Calculations on Al2PAs (space group R3m) with PET-MAD-S 1.6 (machine-learned potential) (remark: without LO-TO splitting) yield a highest-frequency Γ mode without LO–TO splitting of 413 cm^-1.
Calculations on tetragonal SrAgSeCl (space group P4/nmm) with PET-MAD-S 1.6 (machine-learned potential) (remark: without LO-TO splitting) yield a highest-frequency Γ mode without LO–TO splitting of 255 cm^-1.
With DFT (PBEsol), we obtain for rhombohedral Sc2O3 (space group R-3c) (constrained to the Ga2O3 lattice) (remark: without LO-TO splitting) a highest-frequency Γ mode without LO–TO splitting of 800 cm^-1. In experiments on unstrained Sc2O3 (Ia-3), the highest zone-centre phonon is 669 cm⁻¹ (powder, Raman).
With DFT (PBEsol), we obtain for rock-salt HfC (remark: without LO-TO splitting) a highest-frequency Γ mode without LO–TO splitting of 451 cm^-1.
Calculations on CdI2-type HfS2 ((0001)-plane biaxial strain: -3%) with PBE+D3(BJ) (remark: without LO-TO splitting) yield a highest-frequency Γ mode without LO–TO splitting of 350 cm^-1. As measured, unstrained HfS2 (P-3m1) has a highest zone-centre phonon of 336 cm⁻¹ (single crystal, Raman scattering).
Calculations on Mg4ZrN4 (space group P-43m) (+1.5% biaxial strain in the (001) plane) with DFT (PBE) (remark: without LO-TO splitting) yield a highest-frequency Γ mode without LO–TO splitting of 628 cm^-1.
With DFT (PBE), we obtain for orthorhombic CsAlSTe (space group Pmm2) (remark: without LO-TO splitting) a highest-frequency Γ mode without LO–TO splitting of 386 cm^-1.
With optB88-vdW, we obtain for monoclinic AsBi3 (space group Cm) (remark: without LO-TO splitting) a highest-frequency Γ mode without LO–TO splitting of 151 cm^-1.
Calculations on trigonal InGaAs2 (space group P3m1) with PET-MAD-S 1.6+D3(BJ) (machine-learned potential) (remark: without LO-TO splitting) yield a highest-frequency Γ mode without LO–TO splitting of 247 cm^-1.
With PET-MAD-S 1.6 (machine-learned potential), we obtain for GaSb (remark: without LO-TO splitting) a highest-frequency Γ mode without LO–TO splitting of 221 cm^-1. In experiments on it, the highest zone-centre phonon is 225.6 cm⁻¹ (zinc blende, Raman scattering).
With DFT (LDA), we obtain for orthorhombic P (space group Cmce) (under 0.5 GPa pressure) (remark: without LO-TO splitting) a highest-frequency Γ mode without LO–TO splitting of 454 cm^-1. Experimentally, P (orthorhombic A17 black phosphorus, Cmce) at ambient pressure has a highest zone-centre phonon of 467 cm⁻¹ (Raman).
With DFT (PBEsol), we obtain for C-type Lu2Si2O7 (+2.4% [100] uniaxial strain) (remark: without LO-TO splitting) a highest-frequency Γ mode without LO–TO splitting of 1048 cm^-1.
With DFT (PBEsol), we obtain for orthorhombic GaAlSe3 (space group Pmn21) (remark: without LO-TO splitting) a highest-frequency Γ mode without LO–TO splitting of 425 cm^-1.
With DFT (r2SCAN), we obtain for zinc-blende InP (space group F-43m) (remark: without LO-TO splitting) a highest-frequency Γ mode without LO–TO splitting of 296 cm^-1. As measured, it has a highest zone-centre phonon of 308.2 cm⁻¹ (zincblende, 4.2 K, quoted from earlier work).
Calculations on tetragonal Hg2SeTe (space group P-4m2) (applied [110]–[001] shear of +3.6%) with PET-OMat-S+D3(BJ) (machine-learned potential) (remark: without LO-TO splitting) yield a highest-frequency Γ mode without LO–TO splitting of 150 cm^-1.
With DFT (LDA), we obtain for rock-salt ZnO (remark: without LO-TO splitting) a highest-frequency Γ mode without LO–TO splitting of 246 cm^-1. When ZnO (P63mc) is measured, the highest zone-centre phonon is 552 cm⁻¹ (the silent B1 mode, at 10 K, by inelastic neutron scattering, on a single crystal).